According to r²SCAN+rVV10, InAsSe3 (Cmc21) has a volume of 24.7 Å³ per atom. At the r²SCAN+rVV10 level, orthorhombic Cs$_2$MnTe$_2$ (Ibam) shows a volume of 42.8 Å³ per atom. Experimentally, Cs2MnTe2 (Ibam) has a volume of 43.20 Å³/atom (diffraction). At the DFT-r2SCAN level, trigonal Zr$_3$CN$_2$ (P$\bar{3}$m1) shows a volume of 12.4 Å³ per atom. At the DFT-r2SCAN level, Ba2Ta6O15(TeO3)2 (C2/m) shows a volume of 14.7 Å³ per atom. As measured, it has a volume of 14.48 Å³/atom (diffraction).